Computed values

Formula, Space group, Case, Functional, Remark, Result, measured
Hg3Zn3Se4Te2, P3m1, -3% uniaxial strain along [0001], HSEsol, -, computed minimum direct band gap 0.507 eV, -
monoclinic K₂PdHg₂Cl₈, C2/m, -, r2SCAN, doubtful, electron effective mass m* 1.68 m_0, -
rhombohedral ordered In₀.₆Al₀.₄P, R3m, "biaxially strained by -3% in the (112̄0) plane, cell otherwise fixed", PBEsol, -, computed minimum direct band gap 1.376 eV, "In0.6Al0.4P (alloy, P63mc): band gap = 2.23 eV (nanostructure, 300 K, photoluminescence)"
ScGaBr6, Fm-3m, -, TASK, -, electron effective mass m* 0.44 m_0, -
orthorhombic HfGe, Immm, -, BLYP, -, density of states within about 0.2 eV of the Fermi energy 0.872 states/eV per atom; mean Fermi velocity ⟨vF⟩ 3.585 10⁵ m/s, -
rhombohedral Ti₃Nb₄N₇, R3̄m, pressure: 3 GPa, r2SCAN, -, mean atomic volume 10.1 A^3/atom, -
orthorhombic BaSrAl₂F₁₀, Imm2, -, SG4, -, computed minimum direct band gap 5.686 eV, -
cubic NaBa₂O₆At, Fm3̄m, "ε_[001] = -3.6%, uniaxial", PBEsol, -, elastic strain energy 9.845 meV per atom; stress along the uniaxial loading direction (positive for tension) -5.891 GPa, -
tetragonal CdMnSn, P4/nmm, -, LDA, not the ground state; doubtful: it includes the strain energy of another functional's geometry, formation enthalpy 0.32 eV per atom, -
tetragonal Ti₂Fe₂RhPdAl₂, P4̄m2, -, rVV10, -, density of states within about 0.2 eV of the Fermi energy 0.462 states/eV per atom; spin polarisation near the Fermi level -1.03 %; largest local magnetic moment (spin contribution) 0.747 μB, -
orthorhombic PtAu₂Ag₄, Cmmm, -, MACE-MPA-0 (machine-learned potential), -, mean atomic volume 17.9 A^3/atom, -
rhombohedral AgIn₄I₅, R3̄m, -, HSE06, -, mean atomic volume 39.9 A^3/atom, -
tetragonal Ta₂WGe₂, P4/mbm, -, PET-OMat-S (machine-learned potential), -, c44 103.1 GPa; ν (Hill average) 0.320; vL (polycrystal) 4.609 km s⁻¹; transverse acoustic velocity vT in polycrystalline form 2.374 km s⁻¹; Debye temperature ΘD from the average sound velocity 311.5 K, -
tetragonal NpIr₂Si₂, P4/nmm, "[001] axis strained by +2.25%, remaining dimensions unchanged", PBEsol, not the ground state, magnetic moment 0.70 Bohr magnetons per atom, -
Sc5PtAg4, P4/mmm, -, PBEsol, -, computed band-gap energy 0.00 eV, -
DyNiSb, P42/mmc, -, PET-OMat-S (machine-learned potential), -, mean atomic volume 22.4 A^3/atom, DyNiSb (F-43m): volume = 20.92 Å³/atom (diffraction)
orthorhombic La₂BiAsO₄Te₂, Amm2, -, HSE12, -, computed band-gap energy 0.96 eV, -
tetragonal BaCu₂SnGe, I4mm, +1.2% (001) biaxial strain, PBEsol, -, mean atomic volume 21.5 A^3/atom, -
orthorhombic TlOBr, Pmmn, -, r2SCAN+D3(BJ), -, G_VRH 15.27 GPa; Young's modulus (Voigt–Reuss–Hill average) 39.37 GPa; ν (Hill average) 0.289, -
WPd2Au, R-3m, -, r2SCAN, -, bulk elastic modulus 200 GPa, -
tetragonal Ba₂Al₇Sn, P4̄m2, -, LDA, -, computed band-gap energy 0.00 eV, -
C42H24N16Te2, P-1, -, r2SCAN+D3(BJ), -, formation enthalpy 0.16 eV per atom, -
P2-NaCoO2, P63/mmc, -, AM05, -, formation enthalpy -1.39 eV per atom, -
orthorhombic CH₃Cl₃Sn, Pnma, pressure: 3 GPa, r2SCAN0, -, computed minimum direct band gap 6.136 eV, -
ZrNb5Ir2, P-4m2, -, N12, -, mean atomic volume 17.2 A^3/atom, -
trigonal HfPtS₃Te, P3m1, "ε_[0001] = +3%, uniaxial", TPSS, -, strong-absorption edge at α = 10 × 10⁴ cm⁻¹ 1.335 eV; R at 589 nm 36.62 %; refractive index n (λ = 589 nm) 3.507; absorption index k at 589 nm 1.348; refractive index n (λ = 193 nm) 1.920; absorption index k at 193 nm 2.047, -
Sc2SSeTe, Pm, -, MVS, -, electron effective mass m* 0.46 m_0, -
orthorhombic RbTlAg₂Te₂, Pnnm, "P2/m site ordering, fraction of unlike pairs = 75%", HSE06, -, calculated density 6.340 g/cm3; ⟨dNN⟩ 3.079 angstrom, -
cubic Rb₃TaTe₄, I4̄3m, +3.6% (001) biaxial strain, DD-PBE0, -, computed minimum direct band gap 2.617 eV, -
Y2BiTe, Fd-3m, -, SevenNet-0 (machine-learned potential), -, mean atomic volume 30.5 A^3/atom, -
tetragonal Hf₂MoCo₆Al₃, P4/mmm, +3.6% (001) biaxial strain, r2SCAN, -, magnetic moment 0.46 Bohr magnetons per atom, -
tetragonal PdInSn, P4mm, pressure: 4 GPa, AM05, doubtful, density of states within about 0.2 eV of the Fermi energy 0.434 states/eV per atom, -